{"formula": "YSc2InN4", "sg": "P4mm, #99", "xc": "GW (G0W0 from PBE)", "theoretical Eg^dir [eV]": 1.141}
{"formula": "FeF2", "sg": "P42/mnm", "xc": "PBEsol", "remark": "not the ground state", "mass per unit volume [g/cm3]": 4.444, "average distance from each atom to its closest neighbor [Å]": 2.012, "a-axis length [Å]": 5.008, "unit-cell edge length c [Å]": 2.796, "mean distance between the iron site and the 6 closest atoms [Å]": 2.052, "observed": "density = 4.28 g/cm³ (rutile), a = 4.696, c = 3.308 Å (experiment column)"}
{"formula": "Li8HfO6", "sg": "R-3, #148", "case": "uniaxial strain ε = +2% along [0001]", "xc": "PBE", "V/N [Å³ per atom]": 9.1}
{"formula": "TaMo3S6Se2", "sg": "Pm, #6", "case": "-2% equibiaxial strain in (001)", "xc": "PBE+D3(BJ)", "remark": "doubtful", "mean density of states in a window of roughly ±0.4 eV centred on EF [states/eV per atom]": 0.276}
{"formula": "HfSnSi2O8", "sg": "P2, #3", "case": "+1% equibiaxial strain in (010)", "xc": "PBE", "a-axis length [Å]": 5.376, "lattice constant b [Å]": 5.335, "unit-cell edge length c [Å]": 5.377, "mass per unit volume [g/cm3]": 5.842, "average distance from each atom to its closest neighbor [Å]": 1.843, "minimum first-shell distance around Si [Å]": 1.794}
{"formula": "Cs2PbHgBr6", "sg": "P4/mmm", "case": "at 6 GPa", "xc": "PBE", "a-axis length [Å]": 5.515, "unit-cell edge length c [Å]": 10.89, "mass per unit volume [g/cm3]": 5.779, "average distance from each atom to its closest neighbor [Å]": 2.931, "minimum first-shell distance around Pb [Å]": 2.757, "largest Pb–ligand distance in the first coordination shell [Å]": 2.802}
{"formula": "Mn4In3Al2O14", "sg": "P321, #150", "xc": "r2SCAN", "largest local spin magnetic moment μ_spin [μ_B]": 3.690}
{"formula": "Pb2SbBr", "sg": "P3m1", "xc": "PBE", "V/N [Å³ per atom]": 39.5}
{"formula": "Si3C", "sg": "P-4m2, #115", "case": "+1.2% equibiaxial strain in (001)", "xc": "Tersoff (force field)", "ΔE vs. the undeformed cell [meV atom⁻¹]": 2.991, "half-trace of the in-plane stress tensor (compression negative) [GPa]": 2.770}
{"formula": "CaCdSn2", "sg": "P4/mmm, #123", "case": "(001) in-plane biaxial strain of +2.4%, no out-of-plane cell relaxation", "xc": "PBE", "remark": "without LO-TO splitting", "top zone-centre optical mode [cm^-1]": 175}
{"formula": "CdIn2Se4", "sg": "Fmm2, #42", "xc": "MACE-MPA-0 (machine-learned potential)", "V/N [Å³ per atom]": 30.6}
{"formula": "Cs2LiGaCl6", "sg": "R-3m, #166", "xc": "PBEsol", "me* [m0]": 0.77}
{"formula": "B1 LaN", "xc": "PET-OMat-S (machine-learned potential)", "VRH shear modulus G [GPa]": 65.03, "modulus of elasticity (Hill average) [GPa]": 164.8, "C11 [GPa]": 201.1, "C12 [GPa]": 76.67, "C44 [GPa]": 66.98, "Voigt-Reuss-Hill Poisson ratio ν_VRH": 0.267}
{"formula": "LaNiGe2O7", "sg": "Cmme, #67", "xc": "PBE+U", "V/N [Å³ per atom]": 12.6}
{"formula": "CsSrBr3", "sg": "P1", "xc": "PBE", "remark": "doubtful", "harmonic mean of the directional hole effective masses [m0]": 1.753}
{"formula": "GeSi11", "sg": "P3m1, #156", "xc": "GFN1-xTB (tight binding)", "V/N [Å³ per atom]": 22.1}
{"formula": "VWC2", "sg": "Pmm2, #25", "xc": "PBEsol", "mean density of states in a window of roughly ±0.2 eV centred on EF [states/eV per atom]": 0.737, "mean Fermi velocity ⟨vF⟩ [10⁵ m/s]": 2.959}
{"formula": "W3ZrSSe7", "sg": "P3m1, #156", "xc": "PBE+D3(BJ)", "V/N [Å³ per atom]": 20.5}
{"formula": "CsTlPb2F6", "sg": "R3, #146", "case": "+0.5% equibiaxial strain in (0001)", "xc": "PBE", "V/N [Å³ per atom]": 22.6}
{"formula": "Ga2O2Se", "sg": "I4/mmm, #139", "xc": "PBE", "mean density of states in a window of roughly ±0.2 eV centred on EF [states/eV per atom]": 0.201}
{"formula": "YSc2N3", "sg": "C2/m, #12", "xc": "LDA", "E_form [eV/atom]": -2.19}
{"formula": "rock salt BiSe", "xc": "r2SCAN", "V/N [Å³ per atom]": 28.7, "observed": "volume = 26.87 Å³/atom (diffraction)"}
{"formula": "SrAl2HfO6", "sg": "R32, #155", "case": "pressurized to 12 GPa", "xc": "optB88-vdW", "theoretical Eg^dir [eV]": 4.007}
{"formula": "2H-CuInO2", "sg": "P63/mmc", "xc": "revPBE+D3(BJ)", "remark": "without LO-TO splitting", "top zone-centre optical mode [cm^-1]": 696, "observed": "CuInO2 (3-layer polytype, R-3m): highest zone-centre phonon = 678 cm⁻¹ (powder, Raman)"}